formula; symmetry; theory; remark; result; observed
orthorhombic copper germanium telluride (010) on titanium dioxide (110) [P42/mnm]; -; r²SCAN+rVV10; -; "shortest interfacial contact distance 2.05 Å; interface dipole potential step ΔV -0.597 eV"; -
InGaAs2(001) contacted by platinum; -; r²SCAN with HSE06 band edges; "this method failed a lab check: a barrier's change between two contacts on one III–V crystal; this method failed a lab check: a barrier's change between two nitrides or other such compounds on Si or Ge"; "Schottky barrier Φ_n -0.0406 eV; Schottky barrier Φ_p 0.559 eV"; -
FeGe (iron germanide); P4/mmm; r2SCAN; -; atomic volume 12.6 A^3/atom; FeGe (P213): volume = 12.89 Å³/atom (diffraction)
tetragonal cadmium diarsenide (100) covered by tetragonal titanium aluminide (110), coincidence cell 3; -; r²SCAN+rVV10 with HSE06 band edges; this method failed a lab check: a barrier's change between two metals on one substrate; "Schottky barrier Φ_n 0.150 eV; Schottky barrier Φ_p 0.760 eV"; -
Ta2Si (ditantalum silicide); I4/mcm; r2SCAN; -; "shear modulus G 124 GPa; Young's modulus E 315 GPa"; -
MoO6Rh2; P42/mnm; r2SCAN; -; "shear modulus G 69 GPa; Young's modulus E 189 GPa"; -
rhombohedral indium fluoride (01-12) on top of tetragonal InGaSb2(100) [zincblende (110)]; -; r²SCAN+rVV10 with HSE06 band edges; -; "VBO (InF3 − InGaSb2) -5.68 eV; CBO (InF3 − InGaSb2) 0.640 eV"; -
orthorhombic Sr3P4(010) on top of tetragonal Ba2ZrO4(001), coincidence cell 2; -; r²SCAN+rVV10 with HSE06 band edges; -; "VBO (Sr3P4 − Ba2ZrO4) 1.82 eV; CBO (Sr3P4 − Ba2ZrO4) -1.29 eV"; -
Fm-3m BaO(100) on P63/mmc WSe2(0001); -; r²SCAN+rVV10 with HSE06 band edges; -; "VBO (BaO − WSe2) 0.218 eV; CBO (BaO − WSe2) 2.03 eV"; -
Ba(110) on Hf-ended SrHfO3(101) (orthorhombic perovskite structure); -; r²SCAN+rVV10; this method failed a lab check: a work of adhesion's change between two substrates; "reversible work per unit area to separate the interface into two free surfaces 1.56 J m-2; W_adh (upper limit 2 × metal surface energy) 0.798 J m-2; Young's contact angle 0 degrees"; -
Co3Ni; P63/mmc; r²SCAN+rVV10; -; "r2SCAN+rVV10 work of adhesion W_ad with Al(001) 3.59 J m-2; r2SCAN+rVV10 interfacial energy with Al(001) 0.44 J m-2; W_ad/W_coh with Al(001) (r²SCAN+rVV10) 1.464"; -
B2 TiTc(100) on tetragonal zirconium trialuminide (001); -; r²SCAN+rVV10; -; "work per unit area to separate the interface into two free surfaces 4.66 J m-2; shortest interfacial contact distance 2.38 Å; contact potential difference -0.159 eV"; -
P-3m1 MgCl2(0001) on 6H SiC(0001)B; -; r²SCAN+rVV10; -; "work per unit area to separate the interface into two free surfaces 0.232 J m-2; shortest interfacial contact distance 2.76 Å; interface dipole potential step ΔV -1.01 eV"; -
trigonal BaMg2Bi2(10-11) on top of cubic calcium oxide (100); -; r²SCAN+rVV10 with HSE06 band edges; -; "VBO (BaMg2Bi2 − CaO) 3.16 eV; CBO (BaMg2Bi2 − CaO) -1.59 eV"; -
monoclinic strontium pyroborate (001) on tetragonal copper indium sulfide (110), coincidence cell 2; -; r²SCAN+rVV10; -; "work per unit area to separate the interface into two free surfaces 1.06 J m-2; shortest interfacial contact distance 2.10 Å; interface dipole potential step ΔV -2.42 eV"; -
cubic LaMg2(110) on rhombohedral RbNdSe2(10-14); -; r²SCAN+rVV10; this method failed a lab check: work of separation; work per unit area to separate the interface into two free surfaces 0.823 J m-2; -